DFT results

We ran GGA-PBEsol on rutile molybdenum(IV) oxide and found that its atomic volume is 11.3 A^3/atom. Experiment gives it a volume of 11.02 Å³/atom (diffraction).
We ran SevenNet-0 (machine-learned potential) on Ca2NF (R-3m) and found that its atomic volume is 15.9 A^3/atom.
We ran SevenNet-0+D3(BJ) (machine-learned potential) on InAl₂N₃ (Pm) and found that its atomic volume is 12.1 A^3/atom.
We ran MACE-MPA-0 (machine-learned potential) on BaNi₂As₂ (C2/m) and found that its atomic volume is 20.4 A^3/atom.
When rhombohedral aluminium carbide is calculated with GGA-PBE, the atomic volume is 11.7 A^3/atom. In experiments on it, the volume is 11.42 Å³/atom (diffraction).
When ZrSSe (C2/m) is calculated with r²SCAN+D3(BJ), the atomic volume is 24.3 A^3/atom.
We ran PET-MAD-S 1.6 (machine-learned potential) on ScInAl6N8 (Cm) and found that its atomic volume is 11.5 A^3/atom.
When Ca₃H₂I₄ (I4/mmm) is calculated with r2SCAN meta-GGA, the atomic volume is 39.1 A^3/atom.